Simulation summary

Compound, Symmetry, Case, Theory, Remark, Result, observed
La2Cu2Al, Immm, -, DFT-r2SCAN, -, crystal density 6.38 g/cc; energy relative to the most stable decomposition products 9 meV per atom; crystal binding energy relative to isolated atoms 4.14 eV/atom; DOS(E_F) 1.00 per eV per atom, -
Pb5Zr4TiO15, Cm, (010) surface, r2SCAN+rVV10, about 0.9 eV more on a face of like energy, χ (semilocal DFT) 2.45 eV; ionisation potential from a semi-local functional 5.71 eV, -
α-stannous oxide, -, -, DFT-HSE06, -, mean atomic volume 18.1 Å³ per atom, volume = 17.46 Å³/atom (diffraction)
hexagonal ScAuGe, #186, -, r2SCAN+rVV10, -, net magnetization 0.00 μ_B/atom, -
tetragonal ordered Cd0.2Zn0.8Te, #82, -, r2SCANh, -, enthalpy of formation -0.62 eV/atom, -
monoclinic Zr2V3Si4 (110) surface, #14, -, DFT-r2SCAN, -, E_surf 2.34 J/m², -
monoclinic HfSnO4, #13, -, DFT-HSE06, -, net magnetization 0.00 μ_B/atom, -
tetragonal calcium trisulfide, #113, -, DFT-HSE06, -, calculated direct gap E_g^dir 2.65 eV, -
trigonal ordered MoSe0.5S1.5, #156, -, r2SCAN+D4, -, shear modulus 37 GPa; Young's modulus E 90 GPa, -
hexagonal Hf5AgSn3, #193, -, DFT-r2SCAN, -, crystal density 11.96 g/cc; energy relative to the most stable decomposition products 25 meV per atom; crystal binding energy relative to isolated atoms 5.33 eV/atom; DOS(E_F) 0.63 per eV per atom, -
double perovskite NaLa2RuO6 (11-3) surface, -, -, DFT-r2SCAN, -, E_surf 1.04 J/m², -
trigonal ditantalum nitride, #162, spin-restricted, DFT-r2SCAN, -, enthalpy of formation -1.03 eV/atom, "Ta2N (P-31m): formation enthalpy = -270.7 kJ/mol (298.15 K, combustion bomb calorimetry)"
orthorhombic La2Ir3Ge5 (010) surface, #72, -, DFT-r2SCAN, -, E_vac − E_F 3.84 eV, -
orthorhombic hafnium carbodiimide, #60, -, DFT-r2SCAN, -, crystal density 3.80 g/cc; energy relative to the most stable decomposition products 24 meV per atom; crystal binding energy relative to isolated atoms 6.46 eV/atom, -
monoclinic Bi2In4S9, #11, -, HSE06+D3, -, mean atomic volume 22.4 Å³ per atom, volume = 23.40 Å³/atom (diffraction)
triclinic Y16TaMo15O48, #2, -, r2SCAN+U, -, enthalpy of formation -2.97 eV/atom, -
delta′-SrSiO3, P21/c, interstitial Mg, "r2SCAN, against HSE06's band edges", -, "donor transition level below the conduction band minimum 1.94 eV; deepest defect transition level, from the nearer of the VBM and CBM 1.94 eV", -
orthorhombic Ca2ZrO4, #61, -, "an estimate of Ce³⁺'s light (PBEsol ΔSCF and a learned potential's force constants, scaled to measurement)", -, estimated Ce³⁺ 5d–4f photoluminescence (PL) energy 2.70 eV, -
orthorhombic Ag2GeSe2S, #36, -, HSE06+D3, -, calculated direct gap E_g^dir 1.46 eV; calculated band gap in the presence of spin-orbit coupling 1.17 eV; crystal density 5.66 g/cc; energy relative to the most stable decomposition products 33 meV per atom, -
zinc telluride, -, "neutral Zn vacancy (V(Zn)), Zn-rich limit", DFT-r2SCAN, -, ΔE_f 2.61 eV, -
tetragonal Fe6CoSi, #123, S at an interstitial site (S(i)), DFT-r2SCAN, -, S binding energy (one added atom) -2.92 eV; effective volume of one added sulfur atom 23.2 Å³; change in total magnetic moment of the cell on adding one S atom 0.09 μ_B, -
monoclinic La3Ru2Ga2, #11, -, DFT-r2SCAN, -, crystal density 7.66 g/cc; energy relative to the most stable decomposition products 42 meV per atom; crystal binding energy relative to isolated atoms 4.83 eV/atom; DOS(E_F) 0.75 per eV per atom, -
NaPd3O4, Pm-3n, -, DFT-r2SCAN, -, net magnetization 0.00 μ_B/atom, -
Fe3Ir2, C2/m, -, DFT-r2SCAN, -, crystal density 14.09 g/cc; energy relative to the most stable decomposition products 99 meV per atom; crystal binding energy relative to isolated atoms 5.74 eV/atom; DOS(E_F) 0.61 per eV per atom, -